Computed values

DFT (r2SCAN) predicts that AgPdSe4 in P2/c, No. 13 has a mean interband ε2 from 800 to 2500 nm of 9.3.
hybrid DFT (HSE06) gives C16H15CdClN2O2S in P-1, No. 2 a calculated least direct gap of 2.69 eV and a calculated band gap with spin-orbit coupling of 2.60 eV.
DFT (r2SCAN) predicts that Na2USnS4 in P2/m, No. 10 has an energy above hull of 40 meV/atom, a cohesive energy of 4.21 eV/atom, a density of 4.62 g/cm³ and a formation energy with spin-orbit coupling of -1.368 eV/atom.
DFT (r2SCAN) gives Pd8P2S in C2/m a field gradient Vzz (P) of 2.25 ×10²¹ V/m², a field gradient's asymmetry (P) of 0.66, a field gradient Vzz (S) of -3.70 ×10²¹ V/m², a field gradient's asymmetry (S) of 0.65, a quadrupole coupling size (S) of 6.21 MHz and a highest NQR line (S) of 3.32 MHz.
DFT (r2SCAN) predicts that Ba2Sn6Bi in P-3m1, No. 164 has an interband ε2 (3 eV) of 14 and an interband ε2 (5 eV) of 4.7.
r2SCAN+rVV10 gives CsCl-type CeTe a permittivity at 633 nm (ε1) of 6.7 and a permittivity at 633 nm (ε2) of 4.5.
r2SCAN+rVV10 gives ScSbS3 in P21/m, No. 11 an electron mass within layers of 0.59 m_e, an electron density of states mass of 1.1 m_e, an effective density of conduction states at 300 K of 2.9e+19 per cm³, a distance to the next conduction band of 0.30 eV, a hole mass of 0.61 m_e and a hole mass within layers of 0.55 m_e.
DFT (r2SCAN) predicts that Ti2Co2Ag in P4/mbm, No. 127 has a plasma frequency of 2.67 eV, a rms Fermi velocity of 2.63 ×10⁵ m/s, a resistivity times mean free path of 19.8 ×10⁻¹⁶ Ω m², a lowest plasma frequency of 2.57 eV, a highest plasma frequency of 2.88 eV and a resistivity times mean free path along best axis of 17.3 ×10⁻¹⁶ Ω m².
DFT (r2SCAN) predicts that LaY2RhAl3Si2 in Amm2, No. 38 has a states at the Fermi level per eV per atom of its element (La 5d) of 0.45, a states at the Fermi level per eV per atom of its element (La 4f) of 0.053, a states at the Fermi level per eV per atom of its element (Y 4d) of 0.46, a states at the Fermi level per eV per atom of its element (Rh 4d) of 0.26, a states at the Fermi level per eV per atom of its element (Al 3p) of 0.16 and a states at the Fermi level per eV per atom of its element (Si 3p) of 0.083.
DFT (r2SCAN) predicts that Ti3NbZn8 in P3m1, No. 156 has a bulk modulus of 127 GPa.
DFT (r2SCAN) gives SrCoPdGe2 in I-4m2, No. 119 a nearest neighbours (Co–Ge) of 2.45 Å, a nearest neighbours (Pd–Ge) of 2.45 Å and a nearest neighbours (Sr–Ge) of 3.32 Å.
DFT (r2SCAN) predicts that PdAm(IO3)4 in P1 has a calculated band gap of 0.1 eV.
r2SCAN+U gives Ba2CuMoO6 in C2, No. 5 a calculated least direct gap of 1.94 eV.
r2SCAN+rVV10 shifted to the HSE06 gap gives Rb2K3CuAs2 in P63/mmc, No. 194 a refractive index at 589 nm (across c) of 2.69 and a refractive index at 589 nm (along c) of 4.00.
DFT (r2SCAN) predicts that RhTe2 in Pa-3, No. 205 has a bulk modulus of 103 GPa.
DFT (r2SCAN) gives BaNdGaO4 in P212121, No. 19 a field gradient Vzz (Ba) of 11.1 ×10²¹ V/m², a field gradient's asymmetry (Ba) of 0.89, a quadrupole coupling size (Ba) of 63.1 MHz, a highest NQR line (Ba) of 35.4 MHz, a field gradient Vzz (Ga) of 7.02 ×10²¹ V/m² and a field gradient's asymmetry (Ga) of 0.71.
DFT (r2SCAN) gives ScRh2Zn in P4/mmm, No. 123 a reflectance (450 nm) of 51 %, a reflectance (550 nm) of 48 %, a reflectance (633 nm) of 47 % and a reflectance (650 nm) of 48 %.
r2SCAN+rVV10 predicts that KTl3Pu2Se6 in C2/m, No. 12 has a magnetic moment of 0.0 μB/atom.
DFT (r2SCAN) predicts that BaZn4Sn3 in P4/mmm, No. 123 has an absorption of a small sphere in water (400 to 700 nm) of 11 μm²/μm³ and an absorption of a small sphere in water (700 to 1350 nm) of 4.7 μm²/μm³.
r2SCAN+rVV10 predicts that Tl3UBr2Cl6 in C2/m, No. 12 has an electron density of states mass of 7.5 m_e, an effective density of conduction states at 300 K of 5.1e+20 per cm³, a distance to the next conduction band of its spin of 0.00 eV, a distance to the conduction bottom of the other spin of 0.27 eV, a hole mass of 1.8 m_e and a hole density of states mass of 2.3 m_e.
DFT (r2SCAN) predicts that MoNiPt6 in C2/m, No. 12 has a volume of 15 Å³/atom.
r2SCAN+rVV10 gives C6H6Cl3N3O2 in P21/c a volume of 12 Å³/atom. Measurements on it find a volume of 12.80 Å³/atom (298 K, diffraction).
DFT (r2SCAN) gives YSc2Ga4 in I4/mmm, No. 139 a unscreened plasma energy of free electrons of 4.34 eV, a least unscreened plasma energy over polarisations of 4.22 eV, a lowest plasmon of 14.10 eV, a sunlight absorbed by an opaque piece of 45 %, a daylight through a 10 nm film of 27 % and a width of hyperbolic range of 0.00 eV.
DFT (r2SCAN) gives Ca2[B3O4(OH)4]Cl in P21/c, No. 14 an electron mass (along b) of 0.52 m_e, an electron mass (at 8° from a) of 0.57 m_e and an electron mass (at 8° from the normal to the ab plane) of 0.67 m_e.
r2SCAN+U gives Tl2MgPu3O12 in P-1, No. 2 a net spin moment (with spin-orbit coupling) of 1.87 μB per formula unit.
DFT (r2SCAN) predicts that RhAsS in P213, No. 198 has a shear modulus of 102 GPa, a Young's modulus of 252 GPa, a Poisson ratio of 0.23, a density of 7.12 g/cm³, a hydrostatic bulk modulus of 155 GPa and a universal anisotropy index of 0.30. When RhAsS (pyrite-type derivative) is measured, the density is 7.22 g/cm³ (298 K, X-ray density).
r2SCAN+rVV10 gives Tl3HoI6 in C2, No. 5 a volume of 44 Å³/atom.
DFT (r2SCAN) predicts that Ba2CoPdN in P4/mmm, No. 123 has a plasma frequency of 1.78 eV, a rms Fermi velocity of 2.88 ×10⁵ m/s, a resistivity times mean free path of 54.9 ×10⁻¹⁶ Ω m², a lowest plasma frequency of 1.52 eV, a highest plasma frequency of 2.21 eV and a resistivity times mean free path along best axis of 28.9 ×10⁻¹⁶ Ω m².
DFT (r2SCAN) gives AgCuScF6 in C2/c a distance to the next valence band of its spin of 0.00 eV.
DFT (r2SCAN) gives Y2(CN2)3 in C2/m a field gradient Vzz (Y) of -1.98 ×10²¹ V/m² and a field gradient's asymmetry (Y) of 0.05.
DFT (r2SCAN) gives Zr2Pt3CuSi4 in P-4m2, No. 115 a mean interband ε2 from 800 to 2500 nm of 28.
DFT (r2SCAN) predicts that Pd6Ga2Sb in P-62m, No. 189 has a unscreened plasma energy of free electrons of 5.03 eV, a least unscreened plasma energy over polarisations of 4.88 eV, a plasmonic quality −ε1/ε2 at 633 nm of 0.00, a sunlight absorbed by an opaque piece of 41 %, a daylight through a 10 nm film of 22 % and a width of hyperbolic range of 0.00 eV.